Computed values

PdGeTe$_3$ in R$\bar{3}$m by DFT-HSE06 → calculated bandgap 0.0 eV
MgZrSb in P4/nmm by r2SCAN+rVV10 → calculated bandgap 0.0 eV
NaAgCl$_2$ in R$\bar{3}$m by DFT-HSE06 → calculated bandgap 4.1 eV
InBr (indium(I) bromide) in Cmcm by DFT-HSE06 → calculated bandgap 1.2 eV; vs measured: band gap 2.13 eV (single crystal, 2 K, wavelength-modulated absorption)
Zn$_5$S$_3$F$_4$ in P$\bar{4}$m2 by DFT-HSE06 → calculated bandgap 3.8 eV
Tl$_7$HgRu$_8$O$_{28}$ in R$\bar{3}$m by DFT-r2SCAN → calculated bandgap 0.0 eV
BaAl$_2$As$_2$ in P6$_3$/mmc by r2SCAN+rVV10 → calculated bandgap 0.0 eV
BaZr2GeO in P4/nmm by DFT-r2SCAN → calculated bandgap 0.0 eV
Sn3O4F4 in C2/c by DD-RSH-CAM with spin-orbit coupling → calculated bandgap 6.2 eV
Sr$_2$FeCrO$_8$ in P$\bar{1}$ by DFT-HSE06 → calculated bandgap 3.4 eV
CdF$_2$·2H$_2$O in C222$_1$ by DFT-HSE06 → calculated bandgap 5.7 eV
KTbCl$_4$ in P4/nbm by DFT-HSE06 (remark: 4f levels left out) → calculated bandgap 4.8 eV